Relaxed structures from a DFT study of Pd on Zn's site in ZnO (P63mc)

They can include metastable forms, forms that only their symmetry keeps from distorting, and reference structures, such as a clean host or a free molecule. Many lattices were held, and may come from another functional.

A supercell with the defect (36 O, 1 Pd and 35 Zn atoms, charge +1, net moment 3 μB), relaxed in r2SCAN:
72
Lattice="9.7223 0 0 4.8612 8.4198 0 0 0 10.4402" pbc="T T T"
Zn 3.286 1.89 0.014
Zn 6.444 1.891 0.014
Zn 8.071 4.708 0.014
Zn 11.38 4.708 0.014
Zn 6.492 7.443 0.014
Zn 12.96 7.443 0.014
Zn 9.726 7.487 0.001
O 3.234 1.869 1.98
O 6.482 1.869 1.98
O 4.858 4.675 1.971
O 8.101 4.672 1.98
O 11.338 4.672 1.98
O 6.477 7.485 1.98
O 9.719 7.482 1.975
O 12.962 7.485 1.98
O 9.719 1.869 2.056
Zn 1.652 0.912 2.649
Zn 4.858 0.928 2.614
Zn 8.063 0.912 2.649
Zn 3.243 3.742 2.615
Zn 6.472 3.743 2.615
Zn 9.718 3.78 2.649
Zn 4.857 6.539 2.616
Zn 8.102 6.548 2.614
Zn 11.335 6.548 2.614
O 1.623 0.937 4.612
O 4.864 0.936 4.587
O 8.104 0.937 4.612
O 3.245 3.745 4.588
O 6.482 3.745 4.588
O 9.725 3.744 4.612
O 4.864 6.548 4.588
O 8.106 6.551 4.587
O 11.344 6.551 4.587
Zn 3.255 1.88 5.217
Zn 6.474 1.88 5.217
Zn 9.726 1.873 5.23
Zn 4.865 4.68 5.221
Zn 8.094 4.686 5.217
Zn 11.357 4.686 5.217
Zn 6.485 7.474 5.217
Zn 9.726 7.487 5.217
Zn 12.967 7.474 5.217
O 3.244 1.875 7.198
O 6.473 1.875 7.199
O 9.72 1.869 7.23
O 4.858 4.676 7.202
O 8.091 4.679 7.198
O 11.347 4.679 7.199
O 6.478 7.475 7.199
O 9.72 7.483 7.198
O 12.962 7.475 7.199
Zn 1.636 0.922 7.77
Zn 4.858 0.93 7.818
Zn 8.08 0.922 7.771
Zn 3.241 3.743 7.823
Zn 6.473 3.743 7.823
Zn 9.718 3.761 7.77
Zn 4.858 6.541 7.824
Zn 8.102 6.548 7.818
Zn 11.336 6.549 7.818
O 1.702 0.892 9.778
O 4.864 0.933 9.803
O 8.026 0.892 9.778
O 3.239 3.742 9.81
O 6.488 3.742 9.809
O 9.724 3.835 9.778
O 4.863 6.555 9.809
O 8.109 6.554 9.802
O 11.341 6.553 9.802
Pd 9.726 1.874 10.418
Zn 4.864 4.68 10.435

A supercell with the defect (96 O, 1 Pd and 95 Zn atoms, charge +1, net moment 3 μB), relaxed in r2SCAN:
192
Lattice="12.9631 0 0 6.4815 11.2264 0 0 0 15.6603" pbc="T T T"
Zn 3.296 1.889 0.013
Zn 9.666 1.888 0.013
Zn 11.304 4.717 0.012
Zn 14.625 4.716 0.012
Zn 8.117 10.237 0.011
Zn 17.81 10.234 0.012
O 3.238 1.872 1.98
O 6.481 1.871 1.976
O 9.725 1.872 1.98
O 12.962 1.87 2.042
O 4.859 4.676 1.974
O 8.104 4.676 1.974
O 11.343 4.674 1.979
O 14.583 4.674 1.979
O 6.481 7.487 1.974
O 9.721 7.484 1.976
O 12.963 7.481 1.977
O 16.204 7.483 1.976
O 8.1 10.293 1.979
O 11.34 10.292 1.977
O 14.586 10.292 1.977
O 17.826 10.293 1.979
Zn 1.654 0.916 2.644
Zn 4.867 0.933 2.617
Zn 8.094 0.933 2.617
Zn 11.307 0.915 2.645
Zn 3.246 3.745 2.624
Zn 6.481 3.743 2.609
Zn 9.716 3.745 2.623
Zn 12.963 3.781 2.644
Zn 4.862 6.547 2.609
Zn 8.099 6.547 2.609
Zn 11.34 6.555 2.616
Zn 14.584 6.555 2.616
Zn 6.481 9.349 2.622
Zn 16.198 9.35 2.617
Zn 9.727 9.35 2.616
Zn 12.962 9.355 2.608
O 1.62 0.937 4.603
O 4.859 0.937 4.591
O 8.105 0.937 4.591
O 11.345 0.937 4.604
O 3.239 3.742 4.596
O 6.482 3.743 4.586
O 9.726 3.742 4.595
O 12.964 3.741 4.604
O 4.862 6.55 4.586
O 8.103 6.55 4.586
O 11.343 6.547 4.59
O 14.584 6.547 4.591
O 6.482 9.359 4.595
O 9.72 9.358 4.591
O 12.964 9.356 4.586
O 16.207 9.357 4.591
Zn 3.246 1.874 5.236
Zn 6.482 1.873 5.221
Zn 9.718 1.874 5.236
Zn 12.964 1.872 5.245
Zn 4.865 4.68 5.22
Zn 8.1 4.68 5.22
Zn 11.34 4.682 5.236
Zn 14.588 4.682 5.236
Zn 6.482 7.483 5.22
Zn 9.722 7.484 5.22
Zn 12.964 7.486 5.221
Zn 16.206 7.484 5.221
Zn 8.104 10.287 5.235
Zn 11.345 10.291 5.22
Zn 14.583 10.291 5.221
Zn 17.825 10.287 5.236
O 3.238 1.869 7.211
O 6.481 1.871 7.199
O 9.724 1.87 7.211
O 12.962 1.871 7.22
O 4.861 4.677 7.198
O 8.101 4.677 7.198
O 11.344 4.676 7.211
O 14.581 4.676 7.211
O 6.481 7.484 7.198
O 9.721 7.484 7.199
O 12.962 7.484 7.199
O 16.204 7.484 7.199
O 8.101 10.293 7.211
O 11.342 10.29 7.198
O 14.583 10.29 7.199
O 17.824 10.292 7.211
Zn 1.621 0.934 7.845
Zn 4.863 0.933 7.828
Zn 8.098 0.933 7.828
Zn 11.341 0.934 7.844
Zn 3.243 3.744 7.83
Zn 6.481 3.742 7.827
Zn 9.718 3.744 7.83
Zn 12.962 3.743 7.845
Zn 4.861 6.548 7.827
Zn 8.101 6.548 7.827
Zn 11.342 6.552 7.828
Zn 14.582 6.552 7.828
Zn 6.481 9.35 7.83
Zn 9.725 9.353 7.828
Zn 12.962 9.355 7.826
Zn 16.2 9.353 7.828
O 1.62 0.936 9.832
O 4.864 0.934 9.809
O 8.1 0.934 9.809
O 11.343 0.936 9.831
O 3.244 3.744 9.812
O 6.482 3.743 9.808
O 9.72 3.745 9.812
O 12.963 3.742 9.832
O 4.862 6.549 9.808
O 8.102 6.549 9.808
O 11.344 6.552 9.81
O 14.584 6.552 9.809
O 6.482 9.352 9.812
O 9.725 9.355 9.81
O 12.964 9.356 9.807
O 16.202 9.354 9.81
Zn 3.252 1.875 10.428
Zn 6.482 1.873 10.432
Zn 9.712 1.876 10.427
Zn 12.963 1.871 10.442
Zn 4.866 4.681 10.434
Zn 8.099 4.681 10.435
Zn 11.335 4.685 10.429
Zn 14.593 4.685 10.428
Zn 6.482 7.48 10.435
Zn 9.722 7.484 10.432
Zn 12.964 7.487 10.433
Zn 16.206 7.484 10.432
Zn 8.105 10.281 10.429
Zn 11.346 10.29 10.432
Zn 14.582 10.29 10.432
Zn 17.823 10.28 10.428
O 3.249 1.876 12.417
O 6.48 1.874 12.416
O 9.712 1.876 12.417
O 4.863 4.679 12.419
O 8.099 4.679 12.419
O 11.334 4.682 12.418
O 14.591 4.681 12.418
O 6.481 7.482 12.419
O 9.719 7.482 12.415
O 12.962 7.484 12.417
O 16.205 7.482 12.416
O 8.101 10.281 12.419
O 11.343 10.291 12.416
O 14.583 10.291 12.417
O 17.823 10.28 12.418
O 12.961 1.869 12.455
Zn 1.642 0.923 12.989
Zn 4.869 0.932 13.037
Zn 8.092 0.932 13.036
Zn 11.317 0.921 12.988
Zn 3.248 3.746 13.04
Zn 6.481 3.743 13.042
Zn 9.713 3.747 13.04
Zn 12.962 3.766 12.989
Zn 4.861 6.548 13.042
Zn 8.101 6.548 13.042
Zn 11.34 6.557 13.038
Zn 14.584 6.556 13.037
Zn 6.481 9.346 13.04
Zn 9.729 9.349 13.037
Zn 16.196 9.348 13.036
Zn 12.962 9.355 13.04
O 1.706 0.891 15.001
O 4.869 0.931 15.022
O 8.093 0.93 15.022
O 11.252 0.884 14.999
O 3.239 3.741 15.028
O 6.483 3.741 15.026
O 9.727 3.74 15.029
O 12.966 3.836 15
O 4.861 6.551 15.026
O 8.104 6.55 15.026
O 11.345 6.558 15.022
O 14.583 6.558 15.022
O 16.195 9.35 15.022
O 6.482 9.361 15.029
O 9.732 9.352 15.022
O 12.964 9.356 15.023
Pd 12.958 1.866 15.62
Zn 6.481 1.874 15.659
Zn 4.871 4.683 15.656
Zn 8.096 4.683 15.656
Zn 6.483 7.477 15.655
Zn 9.721 7.483 15.658
Zn 12.964 7.492 15.658
Zn 16.206 7.482 15.658
Zn 11.35 10.287 15.659
Zn 14.577 10.287 15.659

A supercell with the defect (36 O, 1 Pd and 35 Zn atoms, charge +1, net moment 3 μB), relaxed in HSE06 with r2SCAN's correction to the forces for the k-mesh:
72
Lattice="9.7644 0 0 4.8822 8.4562 0 0 0 10.4873" pbc="T T T"
Zn 3.302 1.899 0.014
Zn 6.469 1.9 0.014
Zn 8.1 4.729 0.014
Zn 11.433 4.73 0.014
Zn 6.518 7.47 0.014
Zn 9.768 7.519 0.003
Zn 13.016 7.471 0.014
O 3.249 1.878 1.989
O 6.51 1.878 1.989
O 9.762 1.879 2.039
O 4.88 4.696 1.981
O 8.136 4.694 1.989
O 11.388 4.694 1.99
O 6.505 7.517 1.989
O 9.762 7.515 1.987
O 13.019 7.518 1.989
Zn 4.879 0.933 2.627
Zn 3.258 3.76 2.629
Zn 6.5 3.76 2.628
Zn 4.879 6.568 2.628
Zn 8.138 6.578 2.628
Zn 11.385 6.578 2.628
Zn 1.662 0.915 2.658
Zn 8.096 0.916 2.658
Zn 9.761 3.801 2.658
O 1.628 0.941 4.63
O 4.884 0.94 4.609
O 8.14 0.942 4.63
O 3.257 3.76 4.611
O 6.509 3.76 4.611
O 9.766 3.759 4.63
O 4.883 6.576 4.611
O 8.139 6.579 4.61
O 11.393 6.579 4.61
Zn 3.267 1.887 5.24
Zn 6.502 1.887 5.24
Zn 4.884 4.7 5.245
Zn 8.128 4.705 5.24
Zn 11.404 4.705 5.241
Zn 6.511 7.506 5.241
Zn 9.767 7.519 5.24
Zn 13.022 7.507 5.241
Zn 9.767 1.881 5.25
O 3.258 1.882 7.233
O 6.503 1.882 7.233
O 4.88 4.696 7.235
O 8.129 4.699 7.232
O 11.396 4.699 7.233
O 6.507 7.508 7.233
O 9.763 7.515 7.231
O 13.019 7.51 7.233
O 9.763 1.879 7.261
Zn 1.643 0.927 7.8
Zn 8.118 0.928 7.801
Zn 9.761 3.777 7.802
Zn 4.88 0.933 7.853
Zn 3.256 3.759 7.857
Zn 6.502 3.759 7.857
Zn 4.879 6.57 7.857
Zn 8.138 6.577 7.852
Zn 11.386 6.578 7.853
O 1.683 0.907 9.831
O 4.885 0.936 9.848
O 8.089 0.912 9.832
O 9.764 3.823 9.833
O 8.143 6.581 9.849
O 11.39 6.582 9.848
O 3.252 3.757 9.854
O 6.514 3.758 9.854
O 4.884 6.581 9.854
Pd 9.771 1.883 10.466
Zn 4.884 4.699 10.483

A supercell with the defect (36 O, 1 Pd and 35 Zn atoms, charge +1, net moment 3 μB), relaxed in PBEsol with r2SCAN's correction to the forces for the k-mesh:
72
Lattice="9.708 0 0 4.854 8.4074 0 0 0 10.449" pbc="T T T"
Zn 3.276 1.888 0.015
Zn 6.439 1.888 0.014
Zn 4.858 4.674 -0.001
Zn 8.062 4.699 0.014
Zn 11.362 4.697 0.014
Zn 6.481 7.437 0.014
Zn 12.943 7.437 0.014
Zn 9.712 7.477 0.003
O 3.229 1.866 1.98
O 6.472 1.866 1.98
O 4.851 4.668 1.973
O 8.088 4.665 1.979
O 11.321 4.665 1.98
O 6.467 7.473 1.979
O 9.705 7.471 1.976
O 12.942 7.473 1.98
O 9.704 1.864 2.057
Zn 1.648 0.911 2.65
Zn 4.85 0.926 2.618
Zn 3.237 3.736 2.62
Zn 6.463 3.736 2.619
Zn 9.703 3.771 2.649
Zn 4.85 6.53 2.619
Zn 8.09 6.538 2.619
Zn 11.318 6.537 2.618
Zn 8.051 0.911 2.65
O 1.622 0.936 4.611
O 4.857 0.935 4.59
O 8.092 0.936 4.612
O 3.24 3.739 4.591
O 6.474 3.74 4.591
O 9.711 3.74 4.611
O 4.857 6.54 4.591
O 8.094 6.542 4.59
O 11.328 6.542 4.59
Zn 3.249 1.877 5.224
Zn 6.466 1.877 5.224
Zn 9.712 1.871 5.231
Zn 4.858 4.674 5.226
Zn 8.083 4.679 5.224
Zn 11.34 4.679 5.224
Zn 6.475 7.465 5.225
Zn 9.712 7.476 5.224
Zn 12.948 7.464 5.224
O 3.238 1.871 7.204
O 6.464 1.871 7.204
O 9.705 1.866 7.224
O 4.851 4.668 7.205
O 8.08 4.67 7.203
O 11.329 4.671 7.204
O 6.467 7.465 7.204
O 9.705 7.471 7.202
O 12.943 7.464 7.203
Zn 1.629 0.923 7.785
Zn 4.85 0.928 7.827
Zn 8.072 0.923 7.784
Zn 3.236 3.736 7.832
Zn 6.463 3.736 7.832
Zn 9.704 3.751 7.783
Zn 4.85 6.531 7.832
Zn 8.089 6.538 7.826
Zn 11.32 6.538 7.827
O 1.695 0.895 9.785
O 4.857 0.933 9.81
O 8.016 0.893 9.784
O 3.236 3.738 9.815
O 6.478 3.738 9.816
O 9.711 3.826 9.782
O 4.857 6.545 9.816
O 8.097 6.545 9.809
O 11.325 6.543 9.81
Pd 9.711 1.872 10.437
